First-principles data

Cd3SbBr3 (Pm-3m) by DFT-PBEsol → reflectance at 589 nm 29.60 %, refractive index at 589 nm 2.876, extinction coefficient at 589 nm 1.148, refractive index at 193 nm 1.430, extinction coefficient at 193 nm 1.199
AgTi7 (Fm-3m, cubic) by N12 → density of states within about 0.2 eV of the Fermi level 1.907 states/eV per atom
AlSbSSe3 (P1, triclinic) by RPA@r2SCAN → energy of formation -0.51 eV per atom
HgS (P3m1, trigonal) by B3PW91 → calculated band gap 0.43 eV [expt.: HgS (P3121): band gap = 2.1 eV (red form)]
NbV5 (Cmmm, orthorhombic), -1% biaxial strain in the (001) plane by hybrid DFT (HSE06) → volume 13.8 Å³ per atom
CsOsF6 (R-3m, rhombohedral) by DFT (LDA) → largest spin moment on one atom 2.018 μB, elastic constant C11 83.05 GPa, elastic constant C12 38.45 GPa, elastic constant C13 18.24 GPa, elastic constant C33 79.45 GPa, elastic constant C44 -4.19 GPa
n-decane (C10H22), at 1.5 GPa by CAM-B3LYP → calculated band gap 11.42 eV
CsCuCoS2 (I-4m2), +3% uniaxial strain along [001] by MACE-MPA-0 (machine-learned potential) → volume 21.9 Å³ per atom
Co8Fe4AlSi3 (Pm-3m), +3% biaxial strain in the (001) plane by DFT (r2SCAN) → density of states within about 0.4 eV of the Fermi level 0.240 states/eV per atom, spin polarisation near the Fermi level 30.14 %, largest spin moment on one atom 3.066 μB
IrCu4Al5 (C2/m) by DFT (r2SCAN) → elastic Debye temperature 464.1 K
Ni2BC (Cc, monoclinic) by OFR2 → density of states within about 0.4 eV of the Fermi level 0.470 states/eV per atom
Ta2Ti2S6TeSe (Cm) by DFT (r2SCAN) → mean distance from the Ti site to its first shell of neighbours 2.616 Å
LiVTe2 (P63/mmc, hexagonal) by MGGAC → calculated band gap 0.27 eV
TiPdSi2 (P4/mmm, tetragonal), +2% biaxial strain in the (001) plane by WC → density of states within about 0.2 eV of the Fermi level 0.487 states/eV per atom
CoPt3 (Pm-3m, cubic), +0.5% uniaxial strain along [001] by LDA (VWN) → density of states within about 0.2 eV of the Fermi level 1.388 states/eV per atom, mean Fermi velocity 3.363 10⁵ m/s, spin polarisation near the Fermi level -39.69 %, largest spin moment on one atom 1.870 μB [expt.: unstrained CoPt3 (Pm-3m): ordered moment = 1.64 μB (for Co, polarized neutron diffraction)]
Ni5Pd (P4/mmm, tetragonal) by DFT (r2SCAN) → density 9.756 g/cm³, mean distance to the nearest neighbour 2.462 Å, lattice constant a 2.549 Å, lattice constant c 10.47 Å, mean distance from the Ni site to its 12 nearest neighbours 2.507 Å
Lu2SiSe (R-3m, rhombohedral), on the lattice of Sc2SiSe by HSEsol+SOC → density of states within about 0.2 eV of the Fermi level 0.193 states/eV per atom, mean Fermi velocity 6.253 10⁵ m/s
NTe (Cmcm, orthorhombic), started as P21/c by DFT (LDA) → bulk modulus 48 GPa
Ti3NbCu2 (P4/mmm) by PET-OMat-S (machine-learned potential) (remark: without LO-TO splitting) → top optical phonon 247 cm⁻¹
YSn3 (I4/mmm, tetragonal) by DFT-PBEsol → density of states within about 0.4 eV of the Fermi level 0.468 states/eV per atom
S (P42/mnm, tetragonal) by HSE06+D3(BJ) → density of states within about 0.2 eV of the Fermi level 0.289 states/eV per atom, mean Fermi velocity 9.694 10⁵ m/s
Ag3AuC4N4S4 (P1, triclinic) by sX-LDA → calculated band gap 3.32 eV
SnC2O4 (C2/c, monoclinic), -1.5% biaxial strain in the (001) plane, other dimensions held by TM → calculated band gap 2.48 eV
IrCu (Pm-3m, cubic) by DFT-PBEsol → volume 12.7 Å³ per atom